First-principles data

## ZnSiO3 [Cmme], element: Zn, temperature: 1200, vacancies: 2
PET-MAD, by classical dynamics results
log10 of Zn's ionic conductivity (or its upper limit) at 1200 K with 2% of its sites empty, in dynamics under a universal potential: -1.78 S/cm
activation energy of Zn's diffusion with 2% of its sites empty, in dynamics under a universal potential: 0.39 eV

## NaCo3CrS5 [R3m]
DFT (r2SCAN) results
volume: 17.9 Å³/atom

## rhombohedral Co3CrO8H4 [R3]
r2SCAN+rVV10 results
net moment: 0.19 μB/atom

## monoclinic NaOH·3H2O [Cm]
r2SCAN+rVV10 results
density: 1.72 g/cm³
energy above competing phases: 41 meV/atom
cohesive energy: 3.56 eV/atom

## MnF3 [Imma]
r2SCAN+U results
density: 3.37 g/cm³
energy above competing phases: 22 meV/atom
states at Fermi level: 0.14 per eV per atom
experiment: MnF3 (triclinic, distorted rhombohedral, P-1): density 3.66 g/cm³ (powder, X-ray diffraction)

## monoclinic Cs3Co2O5 [C2/m]
r2SCAN+U results
volume: 20.3 Å³/atom

## tetragonal ScRh2Be [P4/mmm]
DFT (r2SCAN) results
calculated band gap: 0.00 eV

## tetragonal ScIn7 [P4/mmm]
DFT (r2SCAN) results
calculated band gap: 0.00 eV

## Rb4Sn3I12 [R-3]
hybrid DFT (HSE06) results
calculated band gap: 0.00 eV

## tetragonal CeCoSiH [P4/nmm]
DFT (r2SCAN) results
energy of formation: -0.68 eV/atom

## hexagonal MgReC2 [P6_3/mmc]
DFT (r2SCAN) results
density: 9.33 g/cm³
energy above competing phases: 326 meV/atom
cohesive energy: 5.83 eV/atom
states at Fermi level: 0.51 per eV per atom

## RbKO [Pnma], gap: HSE06, wavelength: 589, thickness: 500
r2SCAN+rVV10 with independent particles and HSE06's gap, at long wavelengths results
long-wave refractive index by independent particles: 1.77
long-wave birefringence by independent particles: 0.026

## rhombohedral KNbO2 [R-3m]
DFT (r2SCAN) results
calculated band gap: 1.52 eV

## orthorhombic Ba2GeS4 [Ama2]
DFT (PBE) results
density: 3.79 g/cm³
energy above competing phases: 28 meV/atom
cohesive energy: 4.28 eV/atom
experiment: Ba2GeS4 (orthorhombic, Pnma): density 4.15 g/cm³

## trigonal PbIn6I10 [P-31c]
r2SCAN+rVV10 results
density: 5.66 g/cm³
energy above competing phases: 86 meV/atom
cohesive energy: 2.47 eV/atom

## perovskite PrMnO3
r2SCAN+U results
density: 6.69 g/cm³
energy above competing phases: -60 meV/atom

## tetragonal ScReGa [P4/nmm]
DFT (PBE) results
energy of formation: -0.27 eV/atom

## MnFePd2 [P4/mmm]
DFT (r2SCAN) results
largest atomic moment: 4.07 μB
magnetisation: 0.00 T
size of the spin polarisation at Fermi level: 0.0 %
lead of parallel spins over the best other order: -21 meV per magnetic atom

## hexagonal LiTaO2 [P6_3/mmc]
DFT (r2SCAN) results
shear modulus: 119 GPa
Young's modulus: 290 GPa

## TiCuAl [P63/mmc]
DFT (r2SCAN) results
net moment: 0.00 μB/atom

## cubic Tb3Fe5O12 [Ia-3d]
r2SCAN+U results
density: 6.58 g/cm³
energy above competing phases: -3 meV/atom
experiment: density 6.533 g/cm³ (garnet, theoretical density from lattice constant)

## tetragonal CsTaO3 [P4mm]
DFT (r2SCAN) results
density: 6.65 g/cm³
cohesive energy: 6.23 eV/atom

## Bi2WO6 [Aea2]
DFT (r2SCAN) results
density: 9.23 g/cm³
energy above competing phases: -44 meV/atom
cohesive energy: 5.13 eV/atom
experiment: Bi2WO6 (Pca21): density 9.5 g/cm³

## HfCl3 [Pmmn]
hybrid DFT (HSE06) results
calculated band gap: 0.79 eV

## L12 Mn3Pt
DFT (PBE) results
largest atomic moment: 2.95 μB
magnetisation: 0.33 T
size of the spin polarisation at Fermi level: 13 %
lead of parallel spins over the best other order: -262 meV per magnetic atom
experiment: ordered moment 3 μB (for Mn, 77 K, neutron powder diffraction)

## orthorhombic K3PdBi [Cmcm]
DFT (r2SCAN) results
density: 3.85 g/cm³
energy above competing phases: 89 meV/atom
cohesive energy: 2.11 eV/atom
states at Fermi level: 0.10 per eV per atom

## orthorhombic BaFe2O4 [Ama2]
r2SCAN+U results
density: 4.56 g/cm³
energy above competing phases: 6 meV/atom
experiment: BaFe2O4 (hexagonal, P63/mmc): density 4.78 g/cm³ (298 K, X-ray)

## tetragonal Ba3PbO5 [P4/mmm]
r2SCANh results
net moment: 0.00 μB/atom

## tetragonal Ni2CoSi [I4/mmm]
DFT (r2SCAN) results
energy of formation: -0.30 eV/atom

## orthorhombic CoAsP2 [Immm]
r2SCAN+rVV10 results
volume: 15.1 Å³/atom

## hexagonal CsCrF4 [P-62m]
r2SCAN+U results
largest atomic moment: 2.35 μB
magnetisation: 0.00 T
lead of parallel spins over the best other order: -17 meV per magnetic atom

## monoclinic LiWO3 [Cc]
r2SCAN+U results
remark: the magnetic order is undecided
net moment: 0.20 μB/atom